Q: What does HSE06+D3 give for FeSb3C8N8H20F24 (P1)?
A: The volume per atom is 11.3 A^3/atom.

As measured, CuScO2 (R-3m) has a volume of 12.75 Å³/atom (diffraction).
Q: What does HSE06 give for delafossite CuScO2 (R-3m)?
A: The volume per atom is 12.8 A^3/atom.

Task: estimate the PBEsol result for eta-Zr3Zn3O.
Answer: volume per atom 15.4 A^3/atom

Q: What does r²SCAN+rVV10 give for Sr2ZnGa7 (P-4m2)?
A: The volume per atom is 20.3 A^3/atom.

When NbTe2 (C2/m) is measured, the volume is 26.20 Å³/atom (diffraction).
Task: estimate the r²SCAN+rVV10 result for monoclinic NbTe2 (C2/m).
Answer: volume per atom 26.6 A^3/atom

Q: What does r2SCAN give for ReSbO6 (Fm-3m)?
A: The volume per atom is 13.6 A^3/atom.

Task: estimate the r²SCAN+rVV10 result for Sr3Ca2Bi3 (P63/mcm).
Answer: volume per atom 35.2 A^3/atom

In the lab, RbInMo2O8 (P-3m1) shows a volume of 18.62 Å³/atom (diffraction).
Q: What does r2SCAN give for RbInMo2O8 (P-3m1)?
A: The volume per atom is 18.8 A^3/atom.

Q: What does r2SCAN give for MgTi3N (Pm-3m)?
A: The volume per atom is 14.6 A^3/atom.

Q: What does r²SCAN+rVV10 give for LiCu2 (Fd-3m)?
A: The volume per atom is 13.2 A^3/atom.

Q: What does r²SCAN+U give for Sr16CdCo7Te8O48 (P-1)?
A: The volume per atom is 12.8 A^3/atom.

Q: What does HSE06 give for ZnBeTe2 (P-4m2)?
A: The volume per atom is 25.6 A^3/atom.

Task: estimate the r2SCAN result for Zr8N5 (C2/m).
Answer: volume per atom 14.9 A^3/atom

In the lab, AlN (P63mc) shows a volume of 10.43 Å³/atom (diffraction).
Task: estimate the r²SCAN+rVV10 result for wurtzite AlN (P6_3mc).
Answer: volume per atom 10.3 A^3/atom

Task: estimate the r²SCAN+D4 result for Y3C (P-3m1).
Answer: volume per atom 25.7 A^3/atom

Task: estimate the r2SCAN result for ZrAgIn (P-6m2).
Answer: volume per atom 20.6 A^3/atom

Q: What does HSE06+D3 give for Sr3Ga4O9 (P-1)?
A: The volume per atom is 14.8 A^3/atom.

Task: estimate the PBEsol result for TiNb4In (Cmmm).
Answer: volume per atom 17.7 A^3/atom

Q: What does r2SCAN give for GaAl4Sb5 (Imm2)?
A: The volume per atom is 29.3 A^3/atom.

Task: estimate the HSEsol result for NaAg4Zn7In4Te16 (I-4).
Answer: volume per atom 30.8 A^3/atom

Q: What does r²SCAN+U give for Ba8PbNi7F32 (P1)?
A: The volume per atom is 15.2 A^3/atom.

Q: What does r2SCAN give for CaNi4Si (Cmmm)?
A: The volume per atom is 13.4 A^3/atom.

Q: What does r2SCAN give for In4Se5S (C2/m)?
A: The volume per atom is 25.7 A^3/atom.

Experiment gives MnNb2O6 (Pbcn) a volume of 11.73 Å³/atom (diffraction).
Q: What does r²SCAN+rVV10 give for manganocolumbite (MnNb2O6)?
A: The volume per atom is 11.6 A^3/atom.